DFT results

LaGaB2O6 (space group R-3) by SevenNet-0 (machine-learned potential) => atomic volume 11.2 Å3/atom
C₄O₂Se₄ (space group #14) by HSE06+D3 => atomic volume 20.4 Å3/atom
Ag3HfF7 (space group Cm), -2.4% uniaxial strain along [100] by SevenNet-0 (machine-learned potential) => atomic volume 15.8 Å3/atom
Ca₅Pb₄Al (space group #123) by r²SCAN+rVV10 => atomic volume 28.4 Å3/atom
lithium bisulfide (space group #26) by PET-OMAD-S+D3(BJ) (machine-learned potential) => atomic volume 14.2 Å3/atom [measured: volume = 15.81 Å³/atom (diffraction)]
Zr₄TiMg₅ (space group #123), biaxially strained by +1% in the (001) plane by PET-OMAD-S (machine-learned potential) => atomic volume 20.6 Å3/atom
Ca₆MoWO₁₂ (space group #148), under uniaxial strain of +1% in the [112̄0] direction by r2SCAN => atomic volume 14.0 Å3/atom
NbCoNi₂Si₅ (space group #44) by SOGGA11 => atomic volume 14.3 Å3/atom
BeCu₂GeSe₄ (space group #82) by PET-OMAD-S+D3(BJ) (machine-learned potential) => atomic volume 19.2 Å3/atom
HoAl2 (space group Fd-3m), +3.6% uniaxial strain along [001] by PET-OMat-S (machine-learned potential) (remark: not the ground state) => atomic volume 20.6 Å3/atom
In₂Ga₂P₃As (space group #6) by SevenNet-l3i5 (machine-learned potential) => atomic volume 24.3 Å3/atom
Y2SiMoO8 (space group I-4) by MACE-MPA-0 (machine-learned potential) => atomic volume 12.1 Å3/atom
MgCd₂Zn₃S₆ (space group #156), biaxially strained by -1% in the (112̄0) plane by PBEsol => atomic volume 21.3 Å3/atom
Mg₄Ta₂O₉ (space group #143) by PBEsol => atomic volume 11.0 Å3/atom [measured: Mg4Ta2O9 (P-3c1): volume = 10.82 Å³/atom (diffraction)]
C₁₀H₄Bi₂S₂ (space group #14) by rVV10 => atomic volume 14.4 Å3/atom
WNbS₄ (space group #187) by r²SCAN+D3(BJ) => atomic volume 18.6 Å3/atom
Ga4Al2PSb5 (space group R3), -1.5% biaxial strain in the (10-10) plane by SevenNet-0 (machine-learned potential) => atomic volume 28.1 Å3/atom
ScAgP₂Se₆ (space group #163) by MACE-MPA-0+D3(BJ) (machine-learned potential) => atomic volume 23.3 Å3/atom
H8N2ClF (space group F-43m), at 5 GPa by PBEsol => atomic volume 6.7 Å3/atom
PbGeAs2 (space group I-42d), at 3 GPa by TM (remark: doubtful: it relaxed to a cell whose proportions differ from the given one's by over 8%) => atomic volume 23.4 Å3/atom
Hf₃Pd₄Si₄ (space group #71) by r2SCAN => atomic volume 15.8 Å3/atom
CrTi₂NbN₄ (space group #8), spin spiral with a rotation angle of 120° by PBEsol => atomic volume 9.4 Å3/atom
Rb₃VSeTe₃ (space group #160) by PET-OMat-S (machine-learned potential) => atomic volume 42.5 Å3/atom
Ca₂TaPt₄Si₃ (space group #115) by r2SCAN => atomic volume 18.0 Å3/atom
La2S2Te (space group P-3m1) by PET-OMat-S (machine-learned potential) => atomic volume 30.6 Å3/atom
Pb₄MnSe₂Te₃ (space group #107), biaxially strained by -1.2% in the (001) plane by HSE06 (remark: not the ground state) => atomic volume 30.4 Å3/atom
AlB5N5As (space group P-6m2) by r²SCAN+D3(BJ) => atomic volume 11.3 Å3/atom
Cs₂KBiBr₆ (space group #225) by PBEsol => atomic volume 41.0 Å3/atom
Sr₃Sb₂P (space group #189) by GAM => atomic volume 35.8 Å3/atom
C₁₃H₉BrN₂O₂Se (space group #14) by r²SCAN+D3(BJ)-ATM => atomic volume 11.0 Å3/atom
HgIrF₆ (space group #148) by HSE06 => atomic volume 15.4 Å3/atom
NaC (space group P-6m2) by r2SCAN => atomic volume 13.1 Å3/atom [measured: NaC (I41/acd): volume = 18.29 Å³/atom (diffraction)]